Calculated properties

1. monoclinic HgO2 (C2/m): HSE06 atomic volume 16.5 Å³/atom; vs experimental value: HgO2 (Pbca): volume = 14.62 Å³/atom (diffraction)
2. monoclinic Mg2N3Nb (P21/c): G0W0 from r2SCAN (with r2SCAN's spin-orbit coupling added) computed direct QP gap (G₀W₀+SOC) 2.52 eV, computed G₀W₀+SOC gap difference Eg(direct) − Eg(fundamental) 0.08 eV